First-principles data

Compound, Space group, Method, Result, lab value
C8H9N3O2S2, P-1, r2SCAN+rVV10, minimum C–H interatomic distance 1.08 angstrom; minimum C–N interatomic distance 1.32 angstrom; shortest C–C bond length 1.36 angstrom; minimum O–S interatomic distance 1.44 angstrom; minimum C–S interatomic distance 1.75 angstrom, -
Mg4Sn5, I4/mmm, r2SCAN, imaginary dielectric function ε2 (interband only) at 3 eV 9.1; imaginary dielectric function ε2 (interband only) at 5 eV 1.8, -
Bi14Mo5O36, C2, HSE06, theoretical E_gap 3.64 eV, -
FrMo(SO4)2, P-3, r2SCAN+U, magnetic moment 0.25 μB/atom, -
NaBaCrH6, F-43m, r2SCAN, electron effective mass 1.70 m0, -
VFeNiIr, Pmmm, r2SCAN, elastic stiffness C11 316 GPa; elastic stiffness C12 177 GPa; elastic stiffness C13 168 GPa; elastic stiffness C22 364 GPa; elastic stiffness C23 166 GPa; elastic stiffness C33 298 GPa, -
C10H8O4, P-1, r2SCAN+rVV10, volume 8.7 A^3/atom, "volume 9.21 Å³/atom (298 K, diffraction)"
ZrNb2Al4, I4/mmm, r2SCAN, E_form -0.47 eV atom⁻¹, -